1. Co-Cu compound Co4Cu3 (I4/mmm), at the lattice parameters of Co4Pt3: DFT (r2SCAN) second-order elastic constant C13 70.86 GPa, second-order elastic constant C33 103.8 GPa, second-order elastic constant C44 77.33 GPa, largest atomic spin magnetic moment 1.991 μB, ν (Hill average) 0.264, polycrystalline P-wave velocity 4.285 km/s
2. Fe-Mn-Ni compound Fe3Mn2Ni5 (P3m1): MACE-MPA-0 (machine-learned potential) (remark: without LO-TO splitting) highest-frequency Γ mode without LO–TO splitting 271 cm-1
3. LuGeTeO6 (P312): DFT (r2SCAN) V/N 12 Å³ per atom
4. Au3CoKC6N6 (P312): vdW-DF2 (remark: doubtful: the run may have ended in a false, metastable or unconverged electronic or spin state) formation energy from the elements -0.1 eV atom⁻¹
5. Co-Ni compound Co3Ni (I4/mmm), under uniaxial strain of +2% in the [110] direction: DFT (r2SCAN) mean lateral strain ε_lat -0.569 %
6. HfZr5Se6 (hafnium zirconium selenide) (P-62m): hybrid DFT (HSE06) theoretical electronic band gap 0.0 eV
7. Ni-Ag-Sn compound Ni2AgSn4 (R-3m): DFT (PBEsol) V/N 19 Å³ per atom
8. YSc2B2N5 (R3m), at 1.5 GPa: DFT (r2SCAN) lattice parameter a 2.903 Å, unit-cell edge length c 44.53 Å, density 4.147 g/cm3, average nearest-neighbor distance ⟨d_NN⟩ 1.959 Å, ⟨d⟩ from the Y site to its 3 NNs 2.237 Å
9. ordered NaBa0.5Sr0.5BO3 (Cm): DFT (r2SCAN) lattice parameter a 9.382 Å, cell parameter along the b axis 5.480 Å, unit-cell edge length c 6.104 Å, density 4.184 g/cm3, average nearest-neighbor distance ⟨d_NN⟩ 1.751 Å
10. Pd-Ni-In compound Pd9NiIn2 (P4/mmm): PET-OMat-S (machine-learned potential) bulk modulus K 148 GPa
11. HfGaS2 (hafnium gallium sulfide) (R-3m): optB88-vdW formation energy from the elements -1.3 eV atom⁻¹
12. IrGe (iridium germanide) (F-43m): SCAN (remark: doubtful: it includes the strain energy of another functional's geometry) formation energy from the elements 0.1 eV atom⁻¹; vs lab value: IrGe (Pnma): formation enthalpy = -66.21 kJ/mol (direct synthesis calorimetry)
13. A15 AuNb3, under uniaxial strain of +0.75% in the [001] direction: DFT (r2SCAN) electronic density of states near the Fermi level (within about 0.2 eV) 1.436 states/eV per atom, strain energy E_s 0.779 meV/atom, stress along the uniaxial loading direction (positive for tension) 2.152 GPa
14. ZnN2O6 (Pa-3): r²SCAN+D3(BJ) electron band mass 8.07 mₑ
15. Au2CoSn (F-43m): hybrid DFT (HSE06) theoretical electronic band gap 0.0 eV
16. C16H8F6O6S2 (P-1): HSE06+D3 (remark: doubtful) harmonic mean of the directional hole effective masses 3.349 mₑ